Computed values

HSE03 predicts that MgBeGeSiAs4 [I-4] has a calculated band gap of 1.3 eV.

r2SCAN meta-GGA gives tetragonal potassium metaaluminate [I-42d] a static dielectric constant of 8.

HSE06 hybrid DFT predicts that hexagonal CaCdOTe [P6<sub>3</sub>mc] has a bulk modulus of 51 GPa.

BEEF-vdW gives rhombohedral intermetallic La<sub>2</sub>Ru<sub>3</sub>Co [R-3m] a magnetic moment of 0.1 μB per atom.

DFT (PBEsol) predicts that monoclinic silver lead selenide (Ag<sub>2</sub>Pb<sub>2</sub>Se<sub>3</sub>) [C2/m] has a lowest optical phonon at the zone centre (negative if imaginary) of 10.76 cm⁻¹.

r2SCAN meta-GGA predicts that tetragonal La<sub>2</sub>Pd<sub>2</sub>PBiO<sub>2</sub> [P4mm] (at 10 GPa) has a change in volume of -9.824 %.

vdW-DF3-opt1 gives InGaSb2Se2Te4 [Pm] a density of states within about 0.4 eV of the Fermi level of 0.297 states/eV per atom.

optB88-vdW gives As2O2Se [I4/mmm] a formation energy of -0.6 eV per atom.

r2SCAN meta-GGA gives Fe3Ge [Pm-3m] (-1% uniaxial strain along [111]) a volume of 12 Å³ per atom. Experiment gives unstrained Fe3Ge (P63/mmc) a volume of 12.21 Å³/atom (diffraction).

DFT (PBEsol) predicts that La3AlO [P4/mmm] has a volume of 24 Å³ per atom.

DFT (PBEsol) predicts that trigonal barium strontium arsenide (Ba<sub>2</sub>SrAs<sub>2</sub>) [P-3m1] (remark: doubtful: the gap is so narrow that the bands may be inverted) has a hole mass (harmonic mean over directions) of 0.271 m_e.

AM05 gives LaCuO2 [P63/mmc] (+1% biaxial strain in the (0001) plane) an energy relative to the unstrained cell of 2.025 meV/atom and a mean in-plane stress, positive in tension of 1.758 GPa.

r²SCAN-L predicts that hexagonal Sc<sub>2</sub>NS [P6<sub>3</sub>/mmc] (remark: doubtful: it includes the strain energy of another functional's geometry) has a formation energy of -2.1 eV per atom.

DFT (PBEsol) gives rhombohedral Al<sub>5</sub>AsSb<sub>4</sub> [R3m] (+2% uniaxial deformation along [1-100]) an energy relative to the unstrained cell of 2.774 meV/atom and a uniaxial stress, positive in tension of 1.601 GPa.

DFT-LDA predicts that tetragonal intermetallic ScRhNi<sub>2</sub> [P4/mmm] (remark: doubtful) has a formation energy of -0.5 eV per atom.

r2SCAN meta-GGA predicts that tetragonal intermetallic CaPtAl [P4/nmm] has a lattice constant a of 4.228 Å, a lattice constant c of 7.040 Å, a density of 6.917 g/cm³ and a mean distance to the nearest neighbour of 2.744 Å.